First-principles data

According to HLE17, rhombohedral gallium aluminum nitride GaAlN2 (space group R3m, rhombohedral) (biaxially strained by +2% in the (0001) plane, cell otherwise fixed) has a calculated energy gap of 2.9 eV.

At the TASK level, InScGe2O7 (space group C2) (on the lattice of YScGe2O7) shows a calculated energy gap of 4.5 eV.

Experiment gives unstrained Ag3PS4 (Pmn21) a band gap of 2.43 eV (powder, diffuse reflectance). According to GW (G₀W₀@r2SCAN), Ag3PS4 (space group Pmn21) (+0.5% biaxial strain in the (100) plane) has a calculated energy gap of 2.1 eV.

According to r2SCAN-L, KHO (space group P21) has a calculated energy gap of 4.2 eV.